First-principles data

According to r²SCAN, Co2NiB (Pnma) has a bulk modulus K of 235 GPa.

According to r²SCAN, tetragonal Ta₅Ge₃ (I4/mcm, tetragonal) has a bulk modulus K of 215 GPa.

According to r²SCAN, cubic AlGaNiLi (F4̄3m, cubic) has a bulk modulus K of 113 GPa.

According to r²SCAN, rhombohedral Sn₄PdNi₂ (R3̄m, rhombohedral) has a bulk modulus K of 111 GPa.

When V2O5 (Pmmn) is measured, the bulk modulus is 50 GPa. At the r2SCAN+U level, B-V₂O₅ shows a bulk modulus K of 135 GPa.

According to r²SCAN, cubic InPS (P2₁3, cubic) has a bulk modulus K of 70 GPa.

At the r2SCAN+U level, orthorhombic VMnAgO₅ (Pbam, orthorhombic) shows a bulk modulus K of 142 GPa.

According to PBEsol, hexagonal Sn₃Th₅B (P6₃/mcm, hexagonal) has a bulk modulus K of 85 GPa.

At the r²SCAN level, monoclinic Al₃Te₅ (P2₁/c, monoclinic) shows a bulk modulus K of 23 GPa.

According to r2SCAN+rVV10, V2WO8 (Cm) has a bulk modulus K of 114 GPa.

According to r²SCAN, hexagonal W₂N (P6₃/mmc, hexagonal) has a bulk modulus K of 375 GPa.

At the r2SCAN+rVV10 level, Sc13Os3Te8 (P-4n2) shows a bulk modulus K of 68 GPa.

According to r²SCAN, hexagonal Au₂Ag₃K (P6/mmm, hexagonal) has a bulk modulus K of 69 GPa.

According to r²SCAN, orthorhombic ZnNiMn (Cmcm, orthorhombic) has a bulk modulus K of 140 GPa.

Experimentally, Mg2GeO4 (Pnma) has a bulk modulus of 120 GPa (Brillouin spectroscopy). According to r²SCAN, Mg2GeO4 (I-42d) has a bulk modulus K of 98 GPa.

At the PBEsol level, orthorhombic ordered Ge₀.₇₅Si₀.₂₅O₂ (Cmmm, orthorhombic) shows a bulk modulus K of 245 GPa.

At the r²SCAN level, orthorhombic VCuLi₂Se₂S₂ (Cmm2, orthorhombic) shows a bulk modulus K of 19 GPa.

According to r²SCAN, tetragonal Hf₃C₂N (I4/mmm, tetragonal) has a bulk modulus K of 259 GPa.

In experiments on Ta0.6W0.4 (alloy, Im-3m), the bulk modulus is 237.9 GPa (298 K, ultrasonic pulse superposition). At the r2SCAN+rVV10 level, tetragonal W₂Ta₃ (I4/mmm, tetragonal) shows a bulk modulus K of 246 GPa.

According to r²SCAN, Ni3Sn4 (C2/m) has a bulk modulus K of 113 GPa.

According to r²SCAN, Li2BeBCN (P-6m2) has a bulk modulus K of 140 GPa.

Experiment gives CsF (Fm-3m) a bulk modulus of 25 GPa (295 K, average of room-temperature measurements in Landolt-Börnstein). According to r²SCAN, hexagonal CsF (P6₃/mmc, hexagonal) has a bulk modulus K of 26 GPa.

At the r²SCAN level, orthorhombic VGaInO₄ (Imma, orthorhombic) shows a bulk modulus K of 183 GPa.

According to r2SCAN+rVV10, triclinic CdCu₂P₈ (P1, triclinic) has a bulk modulus K of 78 GPa.